Crystal	Symmetry	Case	Theory	Theoretical band gap [eV]	measured
Cd7Al8SnSb8Te8	P1	-	DD-RSH-CAM with spin-orbit coupling	1.28	-
Ge8VAs7Te20	Cm	-	HSE06	0.00	-
Ti6Cr7	R-3m	-	r²SCAN	0.00	-
LaAuO2	P6_3/mmc	-	HSE06	3.75	-
CsLu3Cu2Te6	C2/m	-	HSE06	1.03	-
LSO (lutetium orthosilicate)	-	-	r2SCAN+rVV10	4.99	optical gap 6.6 eV (8 K)
Cu2MgO4	I4_1/amd	-	HSE06	2.47	-
Ga12Al4P15N	R3m	start: r²SCAN	GW (G₀W₀@r2SCAN)	2.10	-
In31AsSe32S16	Cm	-	HSEsol	1.90	-
Ag2InGaO4	P2/m	-	HSE06	1.71	-
Ca3Al2P4	C2/c	-	DD-r2SCANH	2.18	-
Ac6NpO12	R-3	-	HSE06	3.67	-
CaMgTi2O6	P4_2/nmc	-	r²SCAN	2.80	-
ScSbSe3	P21/m	-	HSE06	1.14	-
AgMg2GaS4	Pmn2_1	-	G0W0 with spin-orbit coupling	3.90	-
Ag2InBSe4	I-4	-	r2SCAN+rVV10	0.95	-
Zr2TaRu5B2	P4/mbm	-	r²SCAN	0.00	-
caesium perbromate	I4_1/amd	-	r2SCAN+rVV10	4.18	-
sulvanite-type Cu3TaSe4	P-43m	-	r2SCANh	2.42	band gap 2.35 eV
CsZr2(AsO4)3	R-3c	-	DD-RSH-CAM with spin-orbit coupling	8.96	-
LiScB2O5	P-1	-	HSE06	5.81	-
Tl2HgTe2	Pbam	-	HSE06	0.30	-
Sr2IrO4	I4/mmm	-	r²SCAN	0.00	Sr2IrO4 (I41/acd): band gap 0.62 eV (charge gap)
PbCu2O2	C2/c	-	HSE06	1.49	band gap 1.7 eV (powder, optical measurement)